First-principles data

Rb3PbSb3 [Cm, no. 8] / r2SCAN+rVV10 / theoretical energy band gap 0.00 eV
CaNiO3 [R-3c, no. 167] / HSE06 / theoretical smallest direct gap 0.58 eV
BiCuF6 [P42/m, no. 84] / r2SCAN / density ρ 6.54 g/cm3 / energy relative to the most stable decomposition products 50 meV atom⁻¹ / E_coh 3.52 eV atom⁻¹
NiPS [P213, no. 198] / PBE / formation energy -0.38 eV atom⁻¹
Heusler Ni2VAl / r2SCAN / V/N 11.9 Å³ per atom
Zr3Sb [Pm-3n, no. 223] / PBE / density ρ 7.40 g/cm3 / E_coh 5.74 eV atom⁻¹ / electronic density of states at the Fermi level N(E_F) 1.43 per eV per atom
ordered Sr0.5Ca0.5Br2 [P2/c, no. 13] / optB86b-vdW / magnetization M 0.00 μ_B/atom
Al2VO4(PO4) [C2, no. 5] / r2SCAN+U / theoretical energy band gap 3.96 eV
CsInSe2 [I4/mcm] / HSE06 / theoretical energy band gap 2.70 eV; vs measured: CsInSe2 (phase not stated): band gap 2.81 eV
NbMoBe4 [F-43m, no. 216] / r2SCAN / formation energy -0.28 eV atom⁻¹
LiAg3Ti2O6 [C2/m, no. 12] / r2SCAN / density ρ 5.94 g/cm3 / energy relative to the most stable decomposition products -46 meV atom⁻¹ / E_coh 5.12 eV atom⁻¹
TcMnAs [Pnma, no. 62] / r2SCAN / maximum local magnetic moment 3.95 μB / magnetic polarization J 0.00 T / unsigned degree of spin polarisation at E_F 0.0 % / energy gain of the FM state over the most stable alternative spin configuration -84 meV per magnetic atom
Ru3B2 [P63/mmc, no. 194] / r2SCAN / density ρ 9.94 g/cm3 / E_coh 6.31 eV atom⁻¹ / electronic density of states at the Fermi level N(E_F) 0.77 per eV per atom
Fe3Ir4Al [P-3m1, no. 164] / r2SCAN (remark: the magnetic order is undecided) / maximum local magnetic moment 3.40 μB / unsigned degree of spin polarisation at E_F 8 % / energy gain of the FM state over the most stable alternative spin configuration -128 meV per magnetic atom
CuCN [R3m] / r2SCAN / V/N 11.8 Å³ per atom
CsCu2Br3 [Cmcm, no. 63] / HSE06 / theoretical smallest direct gap 3.10 eV; vs measured: optical gap 3.89 eV (powder, photoluminescence excitation peak at room temperature)